We ran r²SCAN on TiV3W6Hg2 (P4/nmm) and found that its volume is 16.4 Å³ per atom.
We ran r²SCAN on EuCu6HfSb6F42 (R-3) and found that its volume is 15.6 Å³ per atom.
When SiB3N4 (R-3m) is calculated with r²SCAN, the volume is 10.1 Å³ per atom.
We ran r²SCAN on Ir9O (C2/m) and found that its volume is 13.8 Å³ per atom.
We ran r²SCAN+rVV10 on Cd3SnTe5 (P1) and found that its volume is 34.8 Å³ per atom.
We ran r²SCAN on Zn2As2O7 (P2_1/c) and found that its volume is 11.5 Å³ per atom. When Zn2As2O7 (C2/c) is measured, the volume is 12.13 Å³/atom (240 K, diffraction).
When Zr2Co3Si (R-3m) is calculated with r²SCAN, the volume is 13.6 Å³ per atom.
We ran r²SCAN on ZnAl2S4 (Fd-3m) and found that its volume is 18.0 Å³ per atom. In experiments on it, the volume is 17.88 Å³/atom (diffraction).
When Li2Ta4O11 (R-3c) is calculated with r²SCANh, the volume is 11.9 Å³ per atom.
We ran r²SCAN on Ni3CuGa6 (P3m1) and found that its volume is 13.8 Å³ per atom.
When Ta7Se2S (Cm) is calculated with r²SCAN, the volume is 19.1 Å³ per atom.
We ran r²SCAN on NiIrSi4 (P4/mmm) and found that its volume is 14.1 Å³ per atom.
When YHf2Re6 (Cmcm) is calculated with r²SCAN, the volume is 17.6 Å³ per atom.
When Li8Th3ZrTe12 (P2) is calculated with r²SCAN, the volume is 31.5 Å³ per atom.
We ran r²SCAN on LiAu (Fm-3m) and found that its volume is 18.0 Å³ per atom.
When KSr2Ni5Ge5 (Amm2) is calculated with r²SCAN+rVV10, the volume is 19.0 Å³ per atom.
When Ga3Te2Se (Cm) is calculated with rev-vdW-DF2, the volume is 28.9 Å³ per atom.
We ran r²SCAN on BaSrCa4Ru8Si8 (P-42m) and found that its volume is 19.1 Å³ per atom.
We ran r²SCAN+rVV10 on Ac2O3 (Pnma) and found that its volume is 17.6 Å³ per atom. In the lab, Ac2O3 (P-3m1) shows a volume of 18.16 Å³/atom (diffraction).
When HfZrIr2Sb2 (P-4m2) is calculated with r²SCAN, the volume is 21.0 Å³ per atom.
When Gd16NbSi7O40 (P1) is calculated with r²SCAN, the volume is 13.1 Å³ per atom.
When Ca2NdCd2 (P4/mbm) is calculated with r²SCAN, the volume is 31.2 Å³ per atom.
We ran r²SCAN+rVV10 on Ac3GeTe2 (I4/mmm) and found that its volume is 36.6 Å³ per atom.
When K2SiTeO6 (R3) is calculated with r²SCAN+rVV10, the volume is 13.3 Å³ per atom.